Simulation summary

We ran DFT-PBEsol on CoZn (P4/mmm) and found that its density is 8.895 g/cm³, its mean NN distance is 2.539 angstrom, its lattice constant a is 2.546 angstrom, its lattice constant c is 3.579 angstrom and its mean bond length between the Co site and its 12 nearest neighbours is 2.541 angstrom. When Fe3GaZn2 (P4/mmm) is calculated with DFT (LDA) (remark: doubtful: it relaxed to a cell whose proportions differ from the given one's by over 8%), the incompressibility is 197 GPa. We ran DFT-r2SCAN on Sb2WO6 (C2/m) (remark: doubtful: it includes the strain energy of another functional's geometry) and found that its formation energy per atom is -1.75 eV per atom. We ran DFT-PBEsol on Hg3CdS2Se2 (R-3m) and found that its volume per atom is 21.5 Å³ per atom. When CaTiPb2O6 (F-43m) is calculated with DFT-PBEsol, the calculated Eg (direct) is 2.008 eV. We ran mBEEF on TiCu3 (Pm-3m) and found that its net magnetic moment μ is 0.50 μB per atom. When TiMoSn2S8 (P2/m) is calculated with rev-vdW-DF2, the formation energy per atom is -0.73 eV per atom. When Cs2RhF6 (P-3m1) is calculated with DFT-PBEsol, the volume per atom is 18.3 Å³ per atom. When Bi2S2Te (I4/mmm) is calculated with RPA@r²SCAN, the formation energy per atom is -0.22 eV per atom. When V5Al2C3 (R-3m) is calculated with DFT (LDA) (remark: doubtful: it includes the strain energy of another functional's geometry), the formation energy per atom is -0.59 eV per atom. We ran PET-MAD-S 1.6 (machine-learned potential) on Ag2ZnGeSe2Te2 (P1) (remark: without LO-TO splitting) and found that its highest optical phonon frequency at Γ is 267 1/cm. When MgSn3C4N8 (R-3m) is calculated with DFT-PBEsol, the formation energy per atom is 0.00 eV per atom. We ran SevenNet-0 (machine-learned potential) on NbMnAs (P-62m) (remark: not the ground state) and found that its softest optical mode frequency at q = 0 (negative if unstable) is 83.89 1/cm. We ran mBJ on Sr2Sc2O5 (P4/mmm) (-1% uniaxial strain along [100]) and found that its conduction-band effective mass is 0.88 m_e. Measurements on LaMnGe (P4/nmm) find an ordered moment of 2.41 μB (for Mn, 280 K, neutron powder diffraction). We ran DFT-PBEsol on LaMnGe (Pmmn) (spins up-up-down-down) and found that its N(E) within ~0.4 eV of EF is 0.955 states/eV per atom, its max. atomic spin moment ms is 2.315 μ_B and its E − E(FM start) is -18.21 meV per Mn atom. We ran DFT-PBEsol on Co4NiAl5 (P4/mmm) and found that its formation energy per atom is -0.62 eV per atom.